## B2 AlCo
PBE results
remark: without LO-TO splitting
highest phonon wavenumber at q = 0 (without LO–TO splitting): 326 cm-1

## InCr$_{3}$N (Pm$\bar{3}$m)
LDA results
remark: without LO-TO splitting
highest phonon wavenumber at q = 0 (without LO–TO splitting): 608 cm-1

## Ti$_{2}$Co (Fm$\bar{3}$m)
MACE-MPA-0 (machine-learned potential) results
remark: without LO-TO splitting
highest phonon wavenumber at q = 0 (without LO–TO splitting): 243 cm-1

## ordered AlP$_{0.5}$As$_{0.5}$ (R3m)
r2SCAN+D3(BJ) results
remark: without LO-TO splitting
highest phonon wavenumber at q = 0 (without LO–TO splitting): 428 cm-1

## 2H-WSe$_{2}$ (P6$_{3}$/mmc), under uniaxial strain of +1% in the [11$\bar{2}$0] direction
LDA results
remark: without LO-TO splitting
highest phonon wavenumber at q = 0 (without LO–TO splitting): 309 cm-1
experimental value: unstrained WSe2 (P63/mmc): highest zone-centre phonon = 310 cm⁻¹ (resonant Raman scattering)

## In3GaP4 (P-43m), on the lattice of In3GaAs4
SevenNet-0 (machine-learned potential) results
remark: without LO-TO splitting
highest phonon wavenumber at q = 0 (without LO–TO splitting): 264 cm-1

## Cu$_{2}$La$_{2}$PbO$_{6}$ (I4/mmm)
SevenNet-0 (machine-learned potential) results
remark: without LO-TO splitting
highest phonon wavenumber at q = 0 (without LO–TO splitting): 546 cm-1

## cubic ZrBaO$_{3}$ (Pm$\bar{3}$m)
PET-MAD-S 1.6 (machine-learned potential) results
remark: without LO-TO splitting
highest phonon wavenumber at q = 0 (without LO–TO splitting): 485 cm-1
experimental value: highest zone-centre phonon = 516 cm⁻¹ (cubic perovskite, single crystal, infrared reflectivity with Kramers-Kronig analysis)